First-principles data

GGA-PBEsol predicts that ordered Ga₀.₅Al₀.₅N (No. 8) (+2.25% uniaxial strain parallel to [100]) has an average volume per atom of 11.0 Å^3/atom.

r²SCAN predicts that ordered CdS₀.₂₅Se₀.₇₅ (No. 160) ((0001) biaxial strain, ε = -2%) has an average volume per atom of 27.3 Å^3/atom.

PET-MAD-S 1.6 (machine-learned potential) predicts that Sn₂PbMgTe₄ (No. 10) ((001) biaxial strain, ε = +3%) has an average volume per atom of 32.7 Å^3/atom.

MACE-MPA-0 (machine-learned potential) gives MoIr2Al (P4/mmm) an average volume per atom of 14.2 Å^3/atom.

GGA-PBEsol predicts that Pt5Ag (P4/mmm) has an average volume per atom of 15.3 Å^3/atom.

EAM (force field) predicts that AlAg₅ (No. 123) (+0.75% uniaxial strain parallel to [100]) has an average volume per atom of 17.0 Å^3/atom.

HSE predicts that Al₂PdCuTa₂ (No. 12) has an average volume per atom of 15.0 Å^3/atom.

SCAN+rVV10 predicts that AuSn2Sb (R-3m) (+2% biaxial strain in the (0001) plane) has an average volume per atom of 25.3 Å^3/atom.

r2SCAN+SOC gives NbAu₃Te₄ (No. 215) an average volume per atom of 30.6 Å^3/atom.

LDA predicts that Al₂GaAs₃ (No. 71) has an average volume per atom of 18.0 Å^3/atom.

PET-MAD-S 1.6 (machine-learned potential) predicts that PdHfGe (No. 186) has an average volume per atom of 17.3 Å^3/atom.

PET-MAD-S 1.6 (machine-learned potential) gives MoLaRa₂O₆ (No. 225) an average volume per atom of 16.4 Å^3/atom.

HSE gives strontium nickelate (No. 221) (remark: doubtful) an average volume per atom of 11.1 Å^3/atom.

As measured, unstrained Al (Fm-3m) has a volume of 16.60 Å³/atom (diffraction). OFR2 gives Al (Fm-3m) (-3.6% uniaxial strain along [111]) (remark: doubtful: the k-mesh, or the interpolation on it, may be too coarse) an average volume per atom of 15.5 Å^3/atom.

MACE-MPA-0 (machine-learned potential) predicts that ordered Cd₀.₂₅Hg₀.₅Zn₀.₂₅Te₀.₅S₀.₅ (No. 38) has an average volume per atom of 29.9 Å^3/atom.

In the lab, SrTiO3 (Pm-3m) shows a volume of 11.85 Å³/atom (diffraction). PET-MAD-S 1.6 (machine-learned potential) predicts that STO (No. 11) has an average volume per atom of 16.4 Å^3/atom.

r²SCAN gives ThCr2Si2-type Co₂SrSi₂ (No. 139) ((001) biaxial strain, ε = +1%) an average volume per atom of 16.6 Å^3/atom.

GGA-PBEsol gives Au₂SbSe (No. 8) an average volume per atom of 21.3 Å^3/atom.

GFN1-xTB (tight binding) gives Zr₂S (No. 194) an average volume per atom of 24.8 Å^3/atom.

GGA-PBEsol gives ordered In₀.₄Ga₀.₂Al₀.₄N (No. 119) an average volume per atom of 12.5 Å^3/atom.

vdW-DF-C09 gives AgLaBaS₃ (No. 63) an average volume per atom of 25.3 Å^3/atom.

rVV10 gives Zr₂HfS₂Se₄ (No. 156) an average volume per atom of 24.9 Å^3/atom.

PET-OMAD-S (machine-learned potential) gives Pd₃VTi₂Ge₃ (No. 38) (remark: not the ground state) an average volume per atom of 14.9 Å^3/atom.

r²SCAN gives ScInK₂S₄ (No. 164) an average volume per atom of 23.5 Å^3/atom.

r2SCAN-L gives ZnCoRhTa (No. 119) (under 20 GPa pressure) an average volume per atom of 12.8 Å^3/atom.

Experimentally, ZnHOF (Pnma) has a volume of 9.38 Å³/atom (diffraction). r²SCAN predicts that ZnHOF (No. 160) (initial space group Cm) has an average volume per atom of 10.1 Å^3/atom.

r²SCAN predicts that NaRb₅O₂Te (No. 123) has an average volume per atom of 35.7 Å^3/atom.

r²SCAN predicts that B2 AlSc (No. 221) has an average volume per atom of 19.2 Å^3/atom.

r²SCAN predicts that LaK₂RbCl₆ (No. 146) has an average volume per atom of 36.1 Å^3/atom.

PET-OMat-S (machine-learned potential) gives ZrNiGeSi (Pmn21) an average volume per atom of 15.4 Å^3/atom.

r²SCAN predicts that BiCu₃S₂Te₂ (No. 35) has an average volume per atom of 23.8 Å^3/atom.

GGA-PBEsol predicts that ordered Ga₀.₄Al₀.₆P₀.₈As₀.₂ (No. 44) (under 2 GPa pressure) has an average volume per atom of 20.3 Å^3/atom.